HSE06 gives the (010) surface plane of Ga2AlNAs2 (Cm, monoclinic) (film thickness 7.5 Å) an electron affinity χ of 3.54 eV. MACE-MPA-0 (machine-learned potential) predicts that Ni4Cu2Ag2In3Sn (Imm2) has a B_0 of 82 GPa. AM05 predicts that the point defect Au(Ni) (next to 4 Fe, 4 Ni and 4 Pt) in MnFe2Pt2Ni5 (P4/mmm, tetragonal) (dopant: Au, 20%) has an electronic density of states near the Fermi level (within about 0.4 eV) of 1.206 states/eV per atom, a spin polarisation near the Fermi level of -27.75 %, a total spin moment per cell of 11.45 Bohr magnetons and a maximum spin magnetic moment on a single atom of 3.215 Bohr magnetons. PBEsol predicts that the (0001) surface plane of Sc6Sn2O (P-3m1, trigonal) (film thickness 20.4 Å) has a work function of 3.83 eV. r2SCAN+D3(BJ)-ATM predicts that the (101) surface plane of Ba3In2O4S2 (I4/mmm, tetragonal) (film thickness 8.4 Å) has an ionization potential (IP) of 4.71 eV. SG4 predicts that CaMgS2 (Cmcm, orthorhombic) has an electron effective mass of 0.56 m₀. vdW-DF3-opt1 gives the point defect Cu(Sn)^0 in Pd2CuSn (P4/mmm, tetragonal) (32-atom simulation cell) (remark: doubtful: the average over energy may be far from the value at the Fermi level itself, and can even change the other way) an electronic density of states near the Fermi level (within about 0.4 eV) of 0.343 states/eV per atom. PBEsol predicts that a vanadium-on-Sb substitution in SnSb2Te4 (R-3m, rhombohedral) (on 1 of 8 sublattice sites) (remark: doubtful) has a total spin moment per cell of 2.001 Bohr magnetons. SOGGA11 gives Sc3In2Te6 (C2/m) an electronic density of states near the Fermi level (within about 0.4 eV) of 0.255 states/eV per atom. r2SCAN gives Ca2Zn2CuAl (Cmcm, orthorhombic) an electronic density of states near the Fermi level (within about 0.4 eV) of 0.432 states/eV per atom, a Hill-averaged shear modulus G_H of 37.18 GPa, an aggregate Young's modulus Y (VRH) of 92.43 GPa, a Hill-averaged Poisson ratio of 0.243, a v_L (polycrystal) of 5.024 km/s and a transverse elastic wave velocity in the polycrystal of 2.927 km/s. HSE06 gives the (001) surface of MoCoGe (Pnma) (6.9 Å film) a work function of 4.47 eV. PBEsol predicts that Al2InSb3 (Cmc21, orthorhombic) has a transverse elastic wave velocity in the polycrystal of 2.311 km/s and a θ_D from elastic constants of 244.4 K. LDA predicts that A15 triniobium aluminide (Pm-3n, cubic) (remark: doubtful: it includes the strain energy of another functional's geometry) has an E_f of -0.17 eV per atom. Experiment gives it a formation enthalpy of -77 kJ/mol (powder, 298 K, Knudsen effusion vapour pressure). rev-vdW-DF2 gives Pt5Se8Te2 (P3m1) an electronic density of states near the Fermi level (within about 0.4 eV) of 0.330 states/eV per atom. TM gives the point defect Pd(Au)^0 (next to 4 Au and 8 Pd) in Pd3Au4 (Immm, orthorhombic) (supercell size: 35 atoms, chemical potential limit: Au-rich) (remark: doubtful: it includes the strain energy of another functional's geometry) a formation energy E_f of 0.48 eV. r2SCAN predicts that Hf3MnN (Cmcm, orthorhombic) has a lattice parameter a of 3.260 Å, a unit-cell parameter b of 11.20 Å and a c lattice constant of 8.497 Å. r2SCAN predicts that the (110) surface plane of TiSnS4 (Imma, orthorhombic) (film thickness 7.5 Å) has a computed electronic band gap of 0.88 eV. HSE06 predicts that Ir2Zn2Ga (P4/mbm, tetragonal) has an electronic density of states near the Fermi level (within about 0.4 eV) of 0.208 states/eV per atom. optPBE-vdW predicts that Ag substituting for Hg in HgZn3Se4 (P3m1) (1 in 4) (remark: doubtful: the moment doesn't fit the electron count, so bands are partly filled on this k-mesh) has a total spin moment per cell of 0.557 Bohr magnetons and a maximum spin magnetic moment on a single atom of 0.083 Bohr magnetons. BEEF-vdW predicts that NiFe2Se4 (C2/m) (remark: doubtful: it includes the strain energy of another functional's geometry) has an E_f of -0.20 eV per atom. r2SCAN gives the point defect Sb(i)^0 in La3Sb (Pm-3m, cubic) (32-atom simulation cell) an electronic density of states near the Fermi level (within about 0.4 eV) of 1.041 states/eV per atom. mBEEF gives the point defect S(Se) (next to 1 Ga and 3 Zn) in AgZn2GaSe4 (Pm, monoclinic) (on 1 of 16 sublattice sites) a computed energy gap between occupied and unoccupied states of 0.089 eV. HSE06 gives the point defect V(Zn)^0 (site 4 of 5) in CdZn7Se2Te6 (Pmm2, orthorhombic) (pure-element reservoirs, 32-atom supercell) (remark: doubtful: it includes the strain energy of another functional's geometry) a formation energy E_f of 3.45 eV. PBEsol predicts that the (11-20) surface plane of Hf3RhS6 (R-3, rhombohedral) (film thickness 6.1 Å) has an electronic density of states near the Fermi level (within about 0.2 eV) of 0.341 states/eV per atom. HSE06 gives Hf2NbAl (P4/mmm, tetragonal) an electronic density of states near the Fermi level (within about 0.4 eV) of 0.824 states/eV per atom. LDA gives In substituting for Al (next to 10 Al and 3 Co) in Co2Al5 (P63/mmc) (1 in 20) an electronic density of states near the Fermi level (within about 0.4 eV) of 0.294 states/eV per atom. SevenNet-l3i5 (machine-learned potential) gives a neutral Zr vacancy in Zr2TiGe2 (P4/mbm) (30-atom cell, from the pure elements) a formation energy E_f of 2.97 eV. LDA predicts that the (001) surface of Y2PbTe4 (C2/m) (13.6 Å film) (remark: doubtful: it includes the strain energy of another functional's geometry) has a γ_surf of 0.69 J/m². PBEsol predicts that Pb2CdSeTe2 (C2/m, monoclinic) (remark: without LO-TO splitting) has a highest phonon wavenumber at q = 0 (without LO–TO splitting) of 126 cm^-1. SOGGA gives Cu4TeSeS2 (P1, triclinic) an electronic density of states near the Fermi level (within about 0.4 eV) of 0.247 states/eV per atom. PBEsol gives a thin film exposing the (100) face of MnCo4Ni4 (~11 Å thick, indexed on the ordered crystal's axes, outermost Ni replaced by Pd) an electronic density of states near the Fermi level (within about 0.2 eV) of 1.170 states/eV per atom, a spin polarisation near the Fermi level of -53.58 % and a maximum spin magnetic moment on a single atom of 3.347 Bohr magnetons. HSE06 predicts that Sb substituting for P in wurtzite InP (P63mc) (1 in 18) has a computed widest band gap in the vicinity of the Fermi level of 1.247 eV and a computed energy gap between occupied and unoccupied states of 1.247 eV. As measured, InP (P63mc) has a band gap of 1.42 eV (nanostructure, 300 K, photoluminescence).